Calculated properties

We ran HSEsol on Si2Ta3Ti (Fmm2) and found that its Debye temperature from elastic constants is 466.4 K.
Experiment gives WS2 (R3m) a volume of 17.74 Å³/atom (diffraction). When rhombohedral tungsten disulfide is calculated with rev-vdW-DF2, the average volume per atom is 18.0 Å^3/atom.
We ran DFT-PBEsol on AlNi2Pd (P4/mmm) and found that its mean density of states in a window of roughly ±0.2 eV centred on EF is 0.887 states/eV per atom, its average vF is 2.607 10⁵ m/s, its degree of spin polarisation around EF is -38.89 % and its highest spin moment of any atom is 0.306 μ_B.
When CNNbTi (P-3m1) is calculated with DFT-r2SCAN, the mean density of states in a window of roughly ±0.2 eV centred on EF is 0.327 states/eV per atom.
We ran PET-OMat-S (machine-learned potential) on Ti4PtZn (P4/mmm) and found that its elastic stiffness constant C44 is 94.50 GPa, its polycrystalline Poisson's ratio ν (Hill average) is 0.306, its longitudinal sound velocity vl (polycrystalline) is 5.099 km/s, its S-wave velocity of the polycrystalline material is 2.697 km/s and its Debye temperature from elastic constants is 354.6 K.
We ran DFT-r2SCAN on BCFe2 (Amm2) and found that its mean density of states in a window of roughly ±0.2 eV centred on EF is 0.468 states/eV per atom, its average vF is 3.346 10⁵ m/s, its degree of spin polarisation around EF is -47.42 % and its highest spin moment of any atom is 2.740 μ_B.
When Ni2RhSc (P4/mmm) is calculated with PBEsol+SOC, the magnetic moment is 0.19 μ_B/atom.
We ran DFT-HSE06 on BaBiCa2P (P4mm) (remark: doubtful) and found that its hole eff. mass (directional harmonic avg.) is 0.807 m_0.
When Be3HgS4 (Cmmm) is calculated with DFT-PBEsol, the ΔHf is -0.33 eV/atom.
We ran DFT-r2SCAN on CdPbSe2 (Pmc2_1) and found that its me* is 0.47 m_0.
When AlCoHfRu (F-43m) is calculated with mBEEF, the ΔHf is -0.81 eV/atom.
When chalcopyrite copper gallium diselenide (ε_[100] = +1.6%, uniaxial) is calculated with DFT-r2SCAN, the strain energy is 0.967 meV/atom and the tension-positive uniaxial stress is 0.903 GPa.
We ran DFT-HSE06 on BaCu2Mg2 (I4/mmm) (ε_[001] = +0.75%, uniaxial) and found that its average volume per atom is 24.6 Å^3/atom.
We ran DFT-r2SCAN on Ta4AgPd5 (Cmmm) and found that its ΔHf is -0.17 eV/atom.
We ran DFT-r2SCAN on Nb2PdS4Se2 (C2/m) (ε_[010] = +1%, uniaxial) and found that its mean density of states in a window of roughly ±0.2 eV centred on EF is 0.168 states/eV per atom.
We ran DFT-r2SCAN on C2GeSi7 (R3m) and found that its calculated density is 3.014 g/cc, its average nearest-neighbor distance is 2.091 angstrom, its lattice constant a is 3.543 angstrom, its c-axis length is 44.58 angstrom and its mean bond length between the C site and its 4 nearest neighbours is 2.067 angstrom.
When Mo2S3Se3V (P3m1) is calculated with rVV10, the calculated density is 5.437 g/cc, the average nearest-neighbor distance is 2.485 angstrom, the lattice constant a is 3.319 angstrom, the c-axis length is 18.44 angstrom and the mean bond length between the Mo site and its 6 nearest neighbours is 2.491 angstrom.
Measurements on SrO (Fm-3m) find a volume of 17.01 Å³/atom (diffraction). When rock salt strontium oxide (Fm-3m) is calculated with PET-OMat-S (machine-learned potential), the average volume per atom is 17.6 Å^3/atom.
We ran r²SCAN+SOC on AgCu5 (F-43m) and found that its average volume per atom is 12.8 Å^3/atom.
When AsB2N (P-4m2) (at 8 GPa) is calculated with PET-OMat-S (machine-learned potential), the average volume per atom is 9.4 Å^3/atom.
We ran DFT-r2SCAN on Sc6Zn2Al3In (I4mm) and found that its calculated density is 4.232 g/cc, its average nearest-neighbor distance is 2.911 angstrom, its lattice constant a is 4.719 angstrom, its c-axis length is 21.01 angstrom, its average distance from Al to its 14 nearest neighbors is 3.150 angstrom and its average distance from In to its 14 nearest neighbors is 3.185 angstrom.
When MoTaW2 (Immm) (at 16 GPa) is calculated with DFT-PBEsol (remark: without LO-TO splitting), the highest optical phonon frequency at Γ is 275 cm⁻¹.
We ran MEAM (force field) on PdY (Cmcm) (ε_[010] = +2.4%, uniaxial) and found that its lowest ω_opt(Γ) (< 0 if imaginary) is 37.80 cm⁻¹.
We ran SevenNet-l3i5 (machine-learned potential) on HfCuSn (P4/nmm) (remark: doubtful: it relaxed to a cell whose proportions differ from the given one's by over 8%) and found that its elastic stiffness constant C44 is 11.46 GPa, its polycrystalline Poisson's ratio ν (Hill average) is 0.402, its longitudinal sound velocity vl (polycrystalline) is 3.403 km/s, its S-wave velocity of the polycrystalline material is 1.381 km/s and its Debye temperature from elastic constants is 174.9 K.